Simulation summary

[PET-OMAD-S (machine-learned potential)] Cd1 Hg4 S2 Se3 [#160]: softest optical mode frequency at q = 0 (negative if unstable) = 16.33 cm^-1
[PBEsol] Ag1 Ga1 Ti1 [#38]: electron-phonon coupling strength λ = 0.552, electron mean free path λ (300 K) = 3.536 nm
[rVV10] GeSe (germanium selenide) [#139], at 2 GPa (remark: without LO-TO splitting): highest optical phonon frequency at Γ = 188 cm^-1; vs observed: GeSe (gamma, hexagonal layered, P63mc) at ambient pressure: highest zone-centre phonon = 269 cm⁻¹ (Raman spectroscopy)
[PBEsol] PrSF [P4/nmm] (remark: without LO-TO splitting): highest optical phonon frequency at Γ = 316 cm^-1
[HSE06] F6 Ge1 Mn1 [#2]: volume per atom = 14 Å³/atom
[r2SCAN+SOC] SrSc2O4 (strontium scandate) [#40], -0.5% biaxial strain in the (010) plane: volume per atom = 17 Å³/atom
[HSE06] Au2 S4 Si1 Zn1 [#31]: calculated E_g (direct) = 2.610 eV
[PBEsol on HSE06 bands + SOC] ordered Ba0.5Sr0.5Te [#123], -2% uniaxial strain along [001]: spherically averaged electron mobility μ_n (300 K) = 55.03 cm²/(V s), electron mobility μ_e in the loading direction at T = 300 K = 51.75 cm²/(V s), average μ_e perpendicular to the stress direction at T = 300 K = 56.67 cm²/(V s), p-type carrier mobility at 300 K (orientational average) = 40.90 cm²/(V s), μ_h along the stress axis at 300 K = 53.55 cm²/(V s), mean hole mobility transverse to the applied stress at 300 K = 34.57 cm²/(V s)
[PBEsol] Mg3Ti2Ru [P4/mmm]: volume per atom = 18 Å³/atom
[r2SCAN] Mg7S3SeTe3 [R3m]: softest optical mode frequency at q = 0 (negative if unstable) = 24.38 cm^-1
[HSE06] Pt2Mo-type VNi2 [Immm], +1.6% biaxial strain in the (010) plane, other dimensions held: calculated energy gap = 0.0 eV
[PET-MAD-S 1.6 (machine-learned potential)] Cd1 Cu4 S4 Se1 [#160]: second-order elastic constant C44 = 14.82 GPa, polycrystalline Poisson's ratio ν (Hill average) = 0.400, longitudinal wave speed c_L in a polycrystal = 4.498 km/s, speed of sound (shear waves, polycrystal) = 1.837 km/s, θ_D from the mean sound velocity = 231.8 K
[r2SCAN] Ca2 Cd1 F2 Se2 [#115]: softest optical mode frequency at q = 0 (negative if unstable) = 60.63 cm^-1, mean high-frequency relative permittivity = 4.679, polarization-averaged long-wavelength refractive index = 2.163
[r2SCAN] Ir1 O8 Pt2 Ru1 [#71]: volume per atom = 11 Å³/atom
[r2SCAN] Ag1 Mo4 Ru1 W2 [#47]: average DOS within approximately ±0.2 eV of the Fermi level = 1.030 states/eV per atom
[PET-MAD-S 1.6 (machine-learned potential)] Al3 B1 P3 Sb1 [#25]: formation energy per atom = -0.3 eV atom⁻¹